Calculated properties

When Mn2Ni4HgSi in R-3m is calculated with optB88-vdW, the magnetic moment per atom is 0.95 μ_B/atom.

We ran PBEsol on Co2NiCu in Cm and found that its density of states within about 0.2 eV of the Fermi energy is 1.151 states/eV per atom, its mean Fermi velocity ⟨v_F⟩ is 2.237 10⁵ m/s, its DOS spin polarization near E_F is -71.70 % and its maximum local spin moment is 1.577 μ_B.

We ran PBEsol on rhombohedral Zn3TeO6 in R3 and found that its electron band mass is 0.22 mₑ.

We ran PBE0@PBE on trigonal MgZnO2 in P3m1 and found that its calculated direct band gap is 4.235 eV. When MgZnO2 (alloy, P63mc) is measured, the band gap is 4.5 eV (film).

When rhombohedral Mg2AsI in R3m (+3% strain along [11-20], no Poisson relaxation) is calculated with MACE-MPA-0 (machine-learned potential) (remark: without LO-TO splitting), the maximum zone-center phonon frequency (no LO-TO splitting) is 317 cm-1.

When C40 VSi2 ([11-20] axis strained uniaxially by -4.5%) is calculated with LDA, the density of states within about 0.2 eV of the Fermi energy is 0.583 states/eV per atom.

When cubic Ba2ZrTiO6 in Fm-3m ([110] axis strained uniaxially by -1.5%) is calculated with WC (remark: doubtful), the directionally averaged hole effective mass (harmonic mean) is 1.195 mₑ.

We ran SevenNet-l3i5 (machine-learned potential) on rhombohedral In4AlN5 in R-3m and found that its frequency of the lowest Γ-point optical mode (negative values denote imaginary frequencies) is 68.87 cm-1.

When tetragonal LaYLu2O6 in P4/mmm is calculated with PBE, the calculated band gap E_g is 1.10 eV.

We ran PBE on trigonal MnCoPd in P3m1 and found that its volume per atom is 13.6 Å³/atom.

We ran PBE+D3(BJ) on trigonal HfTe2 in P-3m1 (under 8 GPa) and found that its calculated band gap E_g is 0.00 eV.

We ran LDA on trigonal La2O3 in P-3m1 (+1.2% biaxial strain parallel to (10-10)) and found that its volume per atom is 15.7 Å³/atom. As measured, unstrained La2O3 (Ia-3) has a volume of 18.62 Å³/atom (diffraction).

When tetragonal BaFe2PSb in I4mm is calculated with MS2, the density of states within about 0.2 eV of the Fermi energy is 0.574 states/eV per atom.

We ran PBEsol on Ag and found that its Poisson's ratio ν_H in the Hill approximation is 0.367, its longitudinal wave velocity of the polycrystalline aggregate is 3.920 km/s, its polycrystalline shear wave velocity is 1.799 km/s and its Debye temperature (elastic) is 236.4 K. In the lab, it shows a Poisson's ratio of 0.37 (fcc, annealed), a longitudinal speed of sound of 3.636 km/s (298 K), a transverse speed of sound of 1.656 km/s (298 K, quasi-isotropic) and a Debye temperature of 216 K (290 K, from elastic constants).

When tetragonal Ba2HfZrO6 in P4/mmm is calculated with PBEsol, the static ε_r is 53.7.

We ran PBEsol on rhombohedral Mn3FeGe4 in R3 (under 2 GPa) and found that its magnetic moment per atom is 0.89 μ_B/atom.